Simulation summary

At the r2SCAN+rVV10 level, LiAl3P2Te2 (P-4m2) (face: (0 0 1)) (remark: with most of the surface rearranged) shows a mean surface energy of the equilibrium shape of 0.65 J/m², a share of the equilibrium shape on its main form of face of 45 %, a flatness of the equilibrium shape of 2.06, an elongation of the equilibrium shape of 1, a sphericity of the equilibrium shape of 0.86 and a formation energy of a 5 nm particle of -0.595 eV per atom.
At the DFT-r2SCAN level, rhombohedral Cu3K3P2 (R-3m, #166) shows a bulk modulus of 30 GPa.
According to r2SCAN+U+rVV10, monoclinic Co12Hg2Si16O41Cl8 (Cm, #8) has a formation energy of -2.29 eV per atom.
According to DFT-r2SCAN, Ta3C2S2 (P3m1) has a net magnetic moment of 0.00 μB per atom.
At the DFT-r2SCAN level, the (210) surface of antiperovskite Ca3SnO (Pm-3m) shows a surface energy of 1.09 J/m².
At the DFT-r2SCAN level, ZnSc2Ga2O7 (P-6m2) shows a net magnetic moment of 0.00 μB per atom.
According to DFT-r2SCAN, the (011) facet of monoclinic Sn2TlMg2As5 (C2, #5) has a surface energy of 0.57 J/m².
At the DFT-r2SCAN level, orthorhombic CoFe3B4 (Pmm2, #25) shows a shear modulus of 173 GPa and a Young's modulus of 424 GPa.
At the DFT-r2SCAN level, the (11-2) facet of monoclinic Ca2Ba2NaB3N6 (C2/m, #12) shows a surface energy of 0.98 J/m².
According to DFT-PBEsol, tetragonal LaB2C2 (P4/mbm, #127) has a formation energy of -0.47 eV per atom.
According to DFT-PBEsol, trigonal AlGa2Ni2 (P-3m1, #164) has a density of 7.01 g/cm³, an energy above competing phases of -7 meV/atom and a states at Fermi level of 0.27 per eV per atom.
According to DFT-r2SCAN, Pb3ZrTi2O9 (Pmm2) has a computed band gap of 2.48 eV.
At the G0W0 from r2SCAN level, triclinic ZnSbO3F (P-1, #2) shows a computed band gap by G0W0 of 3.89 eV.
According to DFT-HSE06, RhCuAs (Pnma) has a density of 9.10 g/cm³ and an energy above competing phases of 111 meV/atom.
At the DFT-HSE06 level, rhombohedral InSe (R-3m, #166) shows a computed band gap of 1.38 eV. When InSe (phase not stated) is measured, the band gap is 1.26 eV (bulk).
At the r2SCAN+rVV10 level, trigonal Ba3TeS2 (P-3m1, #164) shows a shear modulus of 23 GPa and a Young's modulus of 59 GPa.
At the r2SCAN+rVV10 level, the (001) surface of BiCuF8 (P21/c) shows a semilocal electron affinity of 9.16 eV and a semilocal ionisation energy of 11.01 eV.
According to r2SCANh, rhombohedral Be24Zn7GeTe32 (R3m, #160) has a computed band gap with spin-orbit coupling of 2.10 eV, a density of 5.20 g/cm³ and an energy above competing phases of 45 meV/atom.
At the DFT-r2SCAN level, orthorhombic NiZrSi (Pnma, #62) shows a density of 6.64 g/cm³, an energy above competing phases of -36 meV/atom, a cohesive energy of 5.94 eV/atom and a states at Fermi level of 0.16 per eV per atom.
At the r2SCAN+rVV10 level, trigonal Cr3Al7Te14 (P-3, #147) shows a density of 4.88 g/cm³, an energy above competing phases of 33 meV/atom, a cohesive energy of 3.49 eV/atom and a states at Fermi level of 0.20 per eV per atom.
At the r2SCAN with the RPA's correction level, hexagonal Ni3Ti (P6_3/mmc, #194) shows a mean energy of a set of vacancies with the RPA's correction of 2.03 eV.
According to DFT-HSE06, orthorhombic BaI2 (Pnnm, #58) has a computed band gap of 4.97 eV.
According to DFT-r2SCAN, tetragonal AlTlRbCsO4 (I-4, #82) has a formation energy of -1.89 eV per atom.
According to DFT-r2SCAN, monoclinic Hf20SrS12 (P2/m, #10) has a volume of 20.3 Å³ per atom.
According to DFT-r2SCAN, the (011) facet of monoclinic WSnKCs4O3F9 (Pm, #6) has a surface energy of 0.22 J/m².
At the DFT-HSE06 level, monoclinic MoCaSr2O6 (P2_1/c, #14) shows a computed least direct gap of 3.83 eV. In the lab, MoCaSr2O6 (P21/c) shows an optical gap of 2.7 eV (at room temperature, from the onset of optical absorption).
At the DFT-r2SCAN level, the (100) facet of monoclinic HgCu2GeSe2S2 (C2, #5) shows an ionization potential of 5.01 eV.
According to DFT-r2SCAN, the (601) surface of Ca2Al6O11 (C2/m) has a surface energy of 1.30 J/m².
According to DFT-PBEsol, cubic AlGa3Ni4 (Im-3m, #229) has a net magnetic moment of 0.00 μB per atom.
At the DFT-r2SCAN level, orthorhombic BaAl2O7B2 (Cmcm, #63) shows a volume of 13.6 Å³ per atom.
At the DFT-r2SCAN level, rhombohedral HfBaP2 (R-3m, #166) shows a mean surface energy of the equilibrium shape of 0.52 J/m², a share of the equilibrium shape on its main form of face of 99 %, a flatness of the equilibrium shape of 1, an elongation of the equilibrium shape of 1.12, a sphericity of the equilibrium shape of 0.81 and a formation energy of a 5 nm particle of -1.204 eV per atom.
According to r2SCAN+rVV10, Hg4CdTe5 (Ima2) has a density of 6.58 g/cm³, an energy above competing phases of 68 meV/atom and a cohesive energy of 1.85 eV/atom.